Q: What does PBEsol+DMFT give for neutral $\mathrm{B_{Mn}}$ (8-fold site) in Mn$_5$BGe$_3$ in P6$_3$/mcm, #193 (36-atom cell)?
A: The largest long-lived d-shell local moment in the paramagnetic state is 2.460 Bohr magnetons and the largest instantaneous d-shell magnetic moment is 2.930 Bohr magnetons.

Task: estimate the optB88-vdW+U result for neutral $\mathrm{H_{i}}$ in CaCr$_2$Se$_4$ in P2/m, #10 (28-atom cell).
Answer: total spin moment per cell 25 Bohr magnetons and maximum site-projected spin moment 3.594 Bohr magnetons

Q: What does r2SCAN meta-GGA give for BaCa$_2$Au$_2$ in Cmc2$_1$, #36?
A: The unit-cell parameter a is 4.391 Å, the b is 14.82 Å and the unit-cell edge length c is 9.747 Å.

Q: What does GAM give for Nb$_3$As$_2$P(010) surface in Imm2, #44 (5.1 Å film) (remark: doubtful: it includes the strain energy of another functional's geometry)?
A: The surface formation energy is 2.42 J/m².

Task: estimate the r2SCAN meta-GGA result for rhombohedral barium bismuthate in R-3, #148.
Answer: unit-cell parameter a 6.196 Å and unit-cell edge length c 14.96 Å
When BaBiO3 (R-3) is measured, a = 6.173, c = 15.015 Å (diffraction).

Q: What does PET-OMat-S+D3(BJ) (machine-learned potential) give for Cu$_2$SiTe$_3$(010) surface in Fdd2, #43 (18.7 Å film)?
A: The surface formation energy is 0.56 J/m².

Task: estimate the DFT (PBEsol) result for $\mathrm{Mo_{Bi}}$ (6-fold site) in β-bismuth niobate (1 in 4).
Answer: calculated occupied-unoccupied gap 0.324 eV

Task: estimate the HSE06 hybrid DFT result for Zr$_5$FeZn$_4$ in P4/mmm, #123.
Answer: density of states N(E) averaged over approximately E$_F$ ± 0.2 eV 0.313 states/eV per atom, degree of spin polarisation around E$_F$ 4.25 % and maximum site-projected spin moment 2.364 Bohr magnetons